DFT results

## BiO4I in Pca2_1, #29, geometry: r2SCAN-rVV10
DD-r2SCANH with spin-orbit coupling results
calculated E_gap: 3.8 eV
measured: optical gap = 3.27 eV (indirect, hydrothermal photocatalyst powder, UV-vis diffuse reflectance Tauc)

## AlCaLiF6 in P-31c, #163
DFT-PBE results
calculated E_gap: 7.7 eV
measured: optical gap = 11.07 eV (VUV absorption edge at 112 nm)

## zinc-blende HgSe
DFT-r2SCAN results
calculated E_gap: 0.0 eV
measured: band gap = 0.0 eV (zero-gap material)

## fluorite-type CoSi2 in Fm-3m
DFT-r2SCAN results
E_f: -0.4 eV/atom
measured: formation enthalpy = -23.6 kcal/mol (CaF2 type, 298 K)

## pseudobrookite Ti2MgO5
vdW-DF-cx results
lattice parameter a: 3.732 Å
b lattice parameter: 9.732 Å
unit-cell parameter c: 10.023 Å
measured: a = 3.745, b = 9.749, c = 9.991 Å (powder XRD, on the paper's own axes)

## stibnite Sb2S3
DFT (LDA) results
ε∞: 16.5
measured: electronic permittivity = 7.2 (orthorhombic, in the basal plane)

## IrEuGe3 in I4mm, #107
PBE0 results
atomic volume: 20 A^3/atom

## Na2SO3 in P-3, #147
vdW-DF3-opt2 results
E_f: -1.8 eV/atom
measured: formation enthalpy = -263.1 kcal/mol (298 K)

## PbTl4Te3 in I4/mcm, #140, geometry: r2SCAN-rVV10
B3LYP results
calculated E_gap: 0.9 eV
measured: band gap = 0.19 eV (tetragonal, single crystal, ellipsometry / UV-vis diffuse reflectance)

## wurtzite BeO in P63mc
PBE+D3 results
remark: without LO-TO splitting
maximum zone-center phonon frequency (no LO-TO splitting): 877 cm⁻¹
measured: highest zone-centre phonon = 1097 cm⁻¹ (bromellite, Raman)

## KAl3(SO4)2(OH)6 in R-3m
RPBE results
atomic volume: 11 A^3/atom
measured: volume = 9.42 Å³/atom (diffraction)

## ZnEu2Ge2OS6 in P-42_1m, #113
r2SCAN0 results
lattice parameter a: 9.394 Å
unit-cell parameter c: 6.173 Å
measured: a = 9.397, c = 6.159 Å (powder XRD)

## fergusonite NbLaO4 in C2/c, #15
BLYP results
remark: of the electrons alone, at long wavelengths
index of refraction: 2.11
n_max − n_min: 0.0576
measured: refractive index = 2.077 (fergusonite, single crystal, least principal value)

## hcp Mg in P6_3/mmc, #194
LAK results
lattice parameter a: 3.154 Å
unit-cell parameter c: 5.182 Å
measured: a = 3.202, c = 5.208 Å (hcp, powder, 300 K, energy-dispersive synchrotron XRD)

## BaNd2Ti3O10 in P21/m
B3LYP results
remark: it relaxed far from the starting structure; 4f levels left out
calculated E_gap: 4.2 eV

## Y-211 (CuY2BaO5), geometry: r2SCAN-rVV10
DFT-HSE06 results
remark: on the structure from r²SCAN+rVV10, of the electrons alone, at long wavelengths
index of refraction: 2.05
n_max − n_min: 0.0542

## V2Ni3O8 in Cmce, #64
BLYP results
Ni spin moment: 1.50 Bohr magnetons
measured: ordered moment = 2.4 μB (single crystal, for Ni, 0.1 K, single-crystal neutron diffraction)

## rock-salt HoN
DFT-PBEsol results
E_f: -1.9 eV/atom
measured: formation enthalpy = -356 kJ/mol (rock salt)

## inverse Heusler Fe2CoSi in F-43m
DFT-PBEsol results
lattice parameter a: 5.535 Å
measured: a = 5.64 Å (polycrystal, 295 K, powder X-ray diffraction)

## NaYbP2S6 in P-1
rev-vdW-DF2 results
Yb spin moment: 0.52 Bohr magnetons

## pyrochlore Hf2La2O7 in Fd-3m, #227
LAK results
lattice parameter a: 10.857 Å
measured: a = 10.77 Å (pyrochlore)

## cubic GaN
r2SCAN+rVV10 results
remark: without LO-TO splitting
maximum zone-center phonon frequency (no LO-TO splitting): 552 cm⁻¹
measured: highest zone-centre phonon = 552 cm⁻¹

## C1b NiMnSb
vdW-DF-cx results
Mn spin moment: 3.57 Bohr magnetons
Ni spin moment: 0.29 Bohr magnetons
measured: ordered moment = 3.85 μB (half-Heusler, for Mn, spin moment only, XMCD sum rules), ordered moment = 0.19 μB (for Ni, at 15 K, by polarised neutron scattering)

## NaNO2 in Imm2
PBE+D3, Reuss's bound, as under hydrostatic pressure results
compression modulus: 26 GPa
measured: bulk modulus = 21.9 GPa (single crystal, X-ray diffraction in a diamond anvil cell)

## CuAl2-type NiZr2
BEEF-vdW, with its ensemble's spread results
E_f: -0.3 eV/atom
measured: formation enthalpy = -112 kJ/mol (powder, calorimetry)

## CaC2-type KO2
rev-vdW-DF2 results
E_f: -1.0 eV/atom
measured: formation enthalpy = -284.93 kJ/mol (298 K)

## In4P6S18 in P2_1/c, #14
DFT (LDA) results
atomic volume: 21 A^3/atom
measured: volume = 22.39 Å³/atom (diffraction)

## rhombohedral CsGeBr3
PBE+D3 results
atomic volume: 35 A^3/atom

## orthorhombic FeNdO3
optB86b-vdW results
atomic volume: 12 A^3/atom
measured: volume = 11.82 Å³/atom (293 K, diffraction)

## calcite-type FeCO3
rVV10 results
atomic volume: 10 A^3/atom
measured: volume = 9.75 Å³/atom (diffraction)

## Hg3Tl2S4 in C2/c, #15
r2SCAN0 results
calculated smallest direct band-gap energy Eg,dir: 3.51 eV

## Zn2EuP2 in P-3m1, #164
r2SCAN0 results
calculated E_gap: 1.5 eV